Q: What does DFT (PBEsol) give for ordered Ga0.5Al0.5P0.5As0.5 in Pmm2, #25 ([010] axis strained uniaxially by -2.4%) (remark: doubtful)?
A: The mean electronic relative permittivity is 10.37 and the long-wavelength refractive index (mean over directions) is 3.220.

Task: estimate the MACE-MPA-0 (machine-learned potential) result for Sr2ZrSnO6 in P4/mmm, #123 (P = 4 GPa).
Answer: volume 13.9 Å³ per atom

Q: What does DFT (PBEsol) give for Zr4CAs4 in I4/mmm (at 3 GPa)?
A: The change in volume is -3.361 %.

Task: estimate the r2SCAN meta-GGA result for TaWC2 in C2/m (+3% shear strain between [001] and [010]).
Answer: density of states within about 0.4 eV of the Fermi level 0.368 states/eV per atom, energy relative to the unstrained cell 3.282 meV/atom and shear stress 3.958 GPa

Q: What does WC give for PbZnSSe in P3m1, #156 (P = 2 GPa)?
A: The mean electron mass is 0.67 electron masses.

Q: What does DFT (PBEsol) give for ZrCuPb2 in P4/nmm, #129 (+3.6% biaxial strain parallel to (001))?
A: The volume is 21.9 Å³ per atom.

Task: estimate the PET-MAD-S 1.6 (machine-learned potential) result for 4H-Ge in P63/mmc.
Answer: lowest optical phonon at the zone centre (negative if imaginary) 47.55 cm⁻¹

Task: estimate the PET-OMat-S (machine-learned potential) result for AuCuPb4Sn4 in C2, #5 (+2% biaxial strain parallel to (001)).
Answer: energy relative to the unstrained cell 3.828 meV/atom and mean in-plane stress, positive in tension 1.069 GPa

Task: estimate the DFT (PBE) result for TlAg3Se2 in C2/m (-2.4% biaxial strain in the (001) plane).
Answer: energy relative to the unstrained cell 4.248 meV/atom and mean in-plane stress, positive in tension -1.192 GPa

Task: estimate the DFT (PBEsol) result for In2BiSbS4 in C2/m, #12.
Answer: density 5.894 g/cm³, mean distance to the nearest neighbour 2.839 Å, lattice constant a 13.95 Å, lattice constant b 4.036 Å, lattice constant c 6.988 Å and β of the conventional cell 99.57 °

Task: estimate the DFT (PBEsol) result for Pt3Ge in Pm-3m (on the lattice of Pt3Sn).
Answer: elastic constant C44 39.45 GPa, Poisson's ratio (Hill average) 0.394, longitudinal speed of sound in a polycrystal 3.520 km/s, transverse speed of sound in a polycrystal 1.470 km/s and elastic Debye temperature 196.1 K

Q: What does PET-OMat-S (machine-learned potential) give for LuInGa2O6 in P-3m1 (-2% biaxial strain in the (0001) plane) (remark: without LO-TO splitting)?
A: The top optical phonon is 654 cm⁻¹.

Task: estimate the DFT (PBEsol) result for ZrHfGeN in R3m, #160.
Answer: density 9.665 g/cm³, mean distance to the nearest neighbour 2.376 Å, lattice constant a 3.242 Å, lattice constant c 20.18 Å and mean distance from the Ge site to its 6 nearest neighbours 2.841 Å

Task: estimate the DFT (PBEsol) result for LiBiSn2O6 in R3 (at 2 GPa).
Answer: volume 12.4 Å³ per atom

Task: estimate the r2SCAN meta-GGA result for TaSbO5 in I4mm, #107.
Answer: mean electron mass 0.99 electron masses

Q: What does DFT (PBE) give for ordered Ge0.5Si2Sn0.5C2 in Imm2, #44 (-1% biaxial strain parallel to (001))?
A: The density of states within about 0.2 eV of the Fermi level is 0.099 states/eV per atom and the mean in-plane stress, positive in tension is -2.997 GPa.

Q: What does TASK give for In2GaP3 in I-4m2 (-3% biaxial strain in the (110) plane, other dimensions held)?
A: The mean electron mass is 0.26 electron masses.

Task: estimate the PBE+U result for Li3Ni2O2F3 in I4/mmm, #139.
Answer: volume 8.9 Å³ per atom

Q: What does DFT (PBE) give for RhTe in P63/mmc?
A: The lowest optical phonon at the zone centre (negative if imaginary) is 78.25 cm⁻¹.

Task: estimate the r2SCAN meta-GGA result for Ta (elemental tantalum) in Im-3m, #229.
Answer: volume 18.1 Å³ per atom
When it is measured, the volume is 18.01 Å³/atom (diffraction).

Q: What does DFT (PBEsol) give for KYS2 in R-3m, #166?
A: The mean electron mass is 0.54 electron masses.

Task: estimate the HSE06 hybrid DFT result for Sr2RuPbO6 in I4/m.
Answer: computed band gap 0.00 eV

Q: What does SevenNet-0 (machine-learned potential) give for ordered In0.25Al0.75P0.5As0.5 in Pm, #6 (+0.8% biaxial strain parallel to (001))?
A: The volume is 23.6 Å³ per atom.

Task: estimate the DFT (PBEsol) result for Sr2TiSnO6 in I4/m, #87.
Answer: lowest optical phonon at the zone centre (negative if imaginary) -37.65 cm⁻¹

Q: What does r2SCAN meta-GGA give for KMgBi in P4/nmm?
A: The bulk modulus is 22 GPa.

Q: What does HSE06@PBE give for wurtzite AlN in P63mc (+1% uniaxial strain along [1-100], other dimensions held)?
A: The computed band gap is 5.41 eV.
When unstrained AlN (P63mc) is measured, the band gap is 6.02 eV (298 K, direct).

Task: estimate the r2SCAN+rVV10 result for Pb2ZrSnO6 in P4mm.
Answer: computed smallest direct gap 2.955 eV

Q: What does rev-vdW-DF2 give for Au3In4Sn in P4mm, #99 (in the Cu3In4Sn lattice)?
A: The computed band gap is 0.00 eV.

Task: estimate the WC result for LuCoMnO4 in R3m (-4.5% biaxial strain in the (0001) plane, other dimensions held).
Answer: net moment 0.95 μB per atom

Task: estimate the DFT (PBEsol) result for LaCeAl2Sn2 in P-6m2, #187 (remark: doubtful).
Answer: density of states within about 0.4 eV of the Fermi level 1.253 states/eV per atom and spin polarisation near the Fermi level 56.87 %

Task: estimate the DFT (PBE) result for ScIn3O6 in R3 (+1.6% biaxial strain in the (0001) plane) (remark: doubtful).
Answer: hole mass (harmonic mean over directions) 2.310 m_e

Task: estimate the DFT (PBE) result for Ba2AgSb in Fm-3m, #225 (+0.5% biaxial strain parallel to (110)) (remark: without LO-TO splitting).
Answer: top optical phonon 88 cm⁻¹